Task: estimate the HSE03 result for In2AlNAs2 (I-4m2).
Answer: calculated VBM–CBM gap 0.00 eV

Q: What does PET-MAD-S 1.6+D3(BJ) (machine-learned potential) give for brucite MgH2O2 (P-3m1) (+2.4% shear strain between [11-20] and [1-100])?
A: The strain-induced change in total energy is 0.862 meV atom⁻¹ and the shear stress τ is 1.506 GPa.

Q: What does GGA-PBEsol give for rock-salt BaS (Fm-3m) (-0.8% biaxial strain in the (110) plane)?
A: The lowest ω_opt(Γ) (< 0 if imaginary) is 145.7 1/cm, the ⟨ε∞⟩ is 5.074 and the mean long-wavelength refractive index is 2.252.
In the lab, unstrained BaS (Fm-3m) shows a refractive index of 2.155 (at 589 nm, 298 K). In the lab, unstrained BaS (rock-salt, Fm-3m) shows an electronic permittivity of 4.64.

Task: estimate the PET-OMAD-S (machine-learned potential) result for bcc Mo.
Answer: G_Hill 92.32 GPa, Young's modulus (Voigt–Reuss–Hill average) 247.5 GPa, single-crystal elastic constant C11 425.0 GPa, single-crystal elastic constant C12 175.3 GPa, single-crystal elastic constant C44 75.31 GPa and VRH Poisson's ratio 0.341
When it is measured, the shear modulus is 125.6 GPa (bcc, polycrystal, 293 K), the Young's modulus is 320 GPa (fiber), the C11 is 463.7 GPa (single crystal, 273 K), the C12 is 163 GPa (body-centered cubic, quoted earlier experiment), the C44 is 110 GPa (single crystal, 293 K, ultrasonic) and the Poisson's ratio is 0.3 (bcc, 298 K).

Task: estimate the EAM (force field) result for TiMoCu2 (P-6m2) (remark: doubtful: it relaxed to a cell whose proportions differ from the given one's by over 8%).
Answer: K0 88 GPa

Task: estimate the PET-MAD-S 1.6 (machine-learned potential) result for LaRuGa (P4/nmm).
Answer: single-crystal elastic constant C44 15.34 GPa and VRH Poisson's ratio 0.245

Q: What does GGA-PBE give for wurtzite Si0.5Ge0.5?
A: The hole effective mass (harmonic mean over directions) is 0.171 m0.

Task: estimate the PBE+D3(BJ) result for cubic GaP (-2.25% biaxial strain in the (001) plane).
Answer: electron effective mass m* 0.32 m0
When GaP (F-43m) is measured, the electron mass is 0.25 m_e (n-type, cyclotron mass, B along [100], pulsed-field cyclotron resonance).

Task: estimate the GGA-PBEsol result for AlB2N2P (P3m1) (-2% biaxial strain in the (0001) plane).
Answer: G_Hill 100.5 GPa, Young's modulus (Voigt–Reuss–Hill average) 261.9 GPa, single-crystal elastic constant C11 372.4 GPa, single-crystal elastic constant C12 126.8 GPa, single-crystal elastic constant C13 119.0 GPa and single-crystal elastic constant C33 547.0 GPa

Q: What does GW (G₀W₀@LDA) give for LiF (Fm-3m) (-2% biaxial strain in the (111) plane)?
A: The calculated VBM–CBM gap is 14.35 eV.
As measured, unstrained LiF (Fm-3m) has a band gap of 13.6 eV (direct).

Task: estimate the GGA-PBEsol result for ZrPtGe (F-43m) (at 3 GPa).
Answer: volume 18.8 Å^3/atom
In experiments on ZrPtGe (Pnma) at ambient pressure, the volume is 16.91 Å³/atom (295 K, diffraction).

Q: What does GGA-PBEsol give for fluorite-type AuIn2 (+1% biaxial strain in the (111) plane)?
A: The intrinsic resistivity at 300 K is 8.1 μΩ-cm.
As measured, unstrained AuIn2 (Fm-3m) has a resistivity of 6.3 μΩ cm (273 K).

Task: estimate the r²SCAN result for Ag3Sn (Pm-3m) (remark: doubtful).
Answer: electronic DOS in a window of about ±0.2 eV centered on the Fermi energy 0.280 states/eV per atom

Q: What does HSE06@PBE give for LiBSiO4 (I-4) (-0.8% biaxial strain in the (001) plane)?
A: The calculated direct band gap is 9.057 eV.

Q: What does GGA-PBEsol give for hexagonal WC (at 7.5 GPa)?
A: The ρλ figure of merit for c-axis transport is 27.12 10⁻¹⁶ Ω m².

Task: estimate the LDA result for TiIrAl2 (I-4m2) (on the lattice of TiAgAl2).
Answer: electronic DOS in a window of about ±0.2 eV centered on the Fermi energy 0.601 states/eV per atom and Fermi velocity averaged over the Fermi surface 3.615 10⁵ m/s

Task: estimate the PET-OMAD-S (machine-learned potential) result for CuPd3 (Pm-3m).
Answer: formation energy from the elements -0.05 eV/atom

Q: What does GGA-PBE give for rock-salt CaS (at 1 GPa)?
A: The single-crystal elastic constant C44 is 33.81 GPa, the VRH Poisson's ratio is 0.227, the longitudinal wave speed cL in a polycrystal is 6.651 km/s, the polycrystalline transverse sound velocity is 3.955 km/s and the Debye temperature (elastic) is 459.2 K.

Q: What does PET-OMat-S+D3(BJ) (machine-learned potential) give for ordered Sc0.5In0.5N (R3m)?
A: The G_Hill is 46.20 GPa, the Young's modulus (Voigt–Reuss–Hill average) is 124.2 GPa, the single-crystal elastic constant C11 is 216.3 GPa, the single-crystal elastic constant C12 is 103.7 GPa, the single-crystal elastic constant C13 is 84.63 GPa and the single-crystal elastic constant C33 is 219.3 GPa.

Task: estimate the r²SCAN result for vacancy-ordered double perovskite Cs2PtCl6.
Answer: K0 13 GPa

Q: What does LDA give for ordered Ga0.5Al0.5N (R-3m)?
A: The calculated direct band gap is 2.952 eV.

Q: What does r²SCAN give for ScCdGe (P63mc)?
A: The formation energy from the elements is -0.37 eV/atom.

Task: estimate the B3LYP result for TiCoAs (F-43m) (on the lattice of TiCoSb).
Answer: calculated direct band gap 2.818 eV and maximum local spin moment 0.000 μB

Q: What does GGA-PBEsol give for L11 PtCu (R-3m) (+4.5% uniaxial strain along [0001])?
A: The intrinsic resistivity at 300 K is 3.7 μΩ-cm.

Task: estimate the LDA result for AuAg2In (P-3m1) (remark: doubtful).
Answer: electronic DOS in a window of about ±0.2 eV centered on the Fermi energy 0.338 states/eV per atom and Fermi velocity averaged over the Fermi surface 8.866 10⁵ m/s

Q: What does GGA-PBEsol give for rock-salt YAs (Fm-3m) (-4.5% biaxial strain in the (001) plane)?
A: The intrinsic resistivity at 300 K is 16.1 μΩ-cm.

Q: What does SCC-DFTB (tight binding) give for hexagonal diamond Si (P63/mmc)?
A: The volume is 20.4 Å^3/atom.
When Si (Fd-3m) is measured, the volume is 20.02 Å³/atom (diffraction).

Task: estimate the SevenNet-0 (machine-learned potential) result for AlIn2N2P (I-4m2) (remark: doubtful: it relaxed to a cell whose proportions differ from the given one's by over 8%).
Answer: single-crystal elastic constant C44 4.22 GPa, VRH Poisson's ratio 0.428 and Vickers hardness (empirical model) 2.207 GPa

Task: estimate the GGA-PBEsol result for wurtzite BN (+3% shear strain between [1-100] and [0001]).
Answer: K0 386 GPa
In experiments on BN (P63mc), the bulk modulus is 375 GPa (synchrotron powder diffraction in a diamond anvil cell to 66 GPa).

Q: What does GGA-PBE give for CdTe (Cmc21)?
A: The volume is 35.9 Å^3/atom.
When CdTe (F-43m) is measured, the volume is 34.01 Å³/atom (diffraction).

Task: estimate the r²SCAN result for Cu2ScGaO4 (R-3m) (2 + 2 superlattice).
Answer: volume 11.9 Å^3/atom

Task: estimate the r²SCAN result for IrCu (P-6m2).
Answer: intrinsic resistivity at 300 K 23.0 μΩ-cm